{"compound": "TiW5N6", "space_group": "P-6m2", "method": "HSE06", "ΔHf [eV per atom]": -0.36}
{"compound": "CuRu", "space_group": "Amm2", "method": "SevenNet-l3i5 (machine-learned potential)", "ΔHf [eV per atom]": 0.27}
{"compound": "Pb5S2Se3", "space_group": "I4/mmm", "method": "r2SCAN", "ΔHf [eV per atom]": -0.68}
{"compound": "InSb3SSe5", "space_group": "Cm", "method": "r²SCAN+D3(BJ)-ATM", "ΔHf [eV per atom]": -0.39}
{"compound": "HgCu2SiSTe2Se", "space_group": "Cm", "method": "HSE06", "ΔHf [eV per atom]": -0.33}
{"compound": "MoSTe", "space_group": "P-6m2", "method": "vdW-DF3-opt2", "ΔHf [eV per atom]": -0.58}
{"compound": "MoSi2", "space_group": "P4/mmm", "method": "RPA@r²SCAN", "ΔHf [eV per atom]": 0.29, "measured": "MoSi2 (I4/mmm): formation enthalpy -132 kJ/mol (298 K, Knudsen effusion)"}
{"compound": "Si5C3Ge2", "space_group": "I-4m2", "method": "r2SCAN", "ΔHf [eV per atom]": 0.18}
{"compound": "ZnCuLa2", "space_group": "Pmm2", "method": "rev-vdW-DF2", "remark": "doubtful: it includes the strain energy of another functional's geometry", "ΔHf [eV per atom]": -0.19}
{"compound": "K3Cd2Cl7", "space_group": "I4/mmm", "method": "PBEsol", "ΔHf [eV per atom]": -1.56}
{"compound": "Rb5NaS2Te", "space_group": "P4/mmm", "method": "SevenNet-l3i5 (machine-learned potential)", "ΔHf [eV per atom]": -0.96}
{"compound": "CuY2Mg", "space_group": "P4/mmm", "method": "optB88-vdW", "ΔHf [eV per atom]": -0.18}
{"compound": "Fe3RuSi4", "space_group": "Im-3m", "method": "r²SCAN+rVV10", "remark": "doubtful: it includes the strain energy of another functional's geometry", "ΔHf [eV per atom]": -0.33}
{"compound": "AlZnFe3Ca", "space_group": "P2/m", "method": "r2SCAN", "ΔHf [eV per atom]": -0.03}
{"compound": "Zn3La2Ge", "space_group": "Pmm2", "method": "SOGGA11", "ΔHf [eV per atom]": -0.57}
{"compound": "CsScCdCl6", "space_group": "P312", "method": "PBEsol", "ΔHf [eV per atom]": -1.85}
{"compound": "GaIn2Cd3Sb3S3", "space_group": "Cm", "method": "r²SCAN+D3(BJ)+SOC", "remark": "doubtful: it includes the strain energy of another functional's geometry", "ΔHf [eV per atom]": -0.48}
{"compound": "ordered Cd0.6Hg0.4Te", "space_group": "R3m", "method": "PBEsol+D3(BJ)", "ΔHf [eV per atom]": -0.19}
{"compound": "CaSr3K2Rb2As4", "space_group": "Fmm2", "method": "r2SCAN", "ΔHf [eV per atom]": -0.99}
{"compound": "Ga6N2P2SbAs", "space_group": "P1", "method": "r2SCAN", "ΔHf [eV per atom]": -0.28}
{"compound": "TlCdKCl6", "space_group": "P312", "method": "HSE06", "ΔHf [eV per atom]": -1.25}
{"compound": "Hf3As4", "space_group": "I-43d", "method": "SG4", "ΔHf [eV per atom]": -0.88}
{"compound": "Ti2GeN", "space_group": "R-3m", "method": "RPA@r²SCAN", "ΔHf [eV per atom]": -1.11}
{"compound": "MgYB4", "space_group": "P6/mmm", "system": "1 + 1 superlattice", "method": "r2SCAN", "ΔHf [eV per atom]": -0.37}
{"compound": "SnAgRh2", "space_group": "Fm-3m", "method": "LDA", "ΔHf [eV per atom]": -0.25}
{"compound": "CaSr3N4H2", "space_group": "P1", "method": "r2SCAN", "ΔHf [eV per atom]": -0.66}
{"compound": "AgTlTe", "space_group": "P4/nmm", "method": "optB86b-vdW", "remark": "doubtful: it includes the strain energy of another functional's geometry", "ΔHf [eV per atom]": -0.16, "measured": "AgTlTe (Pnma): formation enthalpy -62.8 kJ/mol (298 K, EMF)"}
{"compound": "BiCu3S4", "space_group": "I-42m", "method": "r2SCAN", "ΔHf [eV per atom]": -0.31}
{"compound": "Sb3PS2Se4", "space_group": "Cm", "method": "rVV10", "ΔHf [eV per atom]": -0.19}
{"compound": "Cu2ZnGeTe4", "space_group": "I-42m", "method": "MS2", "remark": "doubtful: it includes the strain energy of another functional's geometry", "ΔHf [eV per atom]": -0.14}
{"compound": "FrCs2ScF6", "space_group": "I4/m", "method": "PET-MAD-S 1.6 (machine-learned potential)", "ΔHf [eV per atom]": -3.53}
{"compound": "PbFe", "space_group": "P6/mmm", "method": "HSE06", "ΔHf [eV per atom]": 0.22}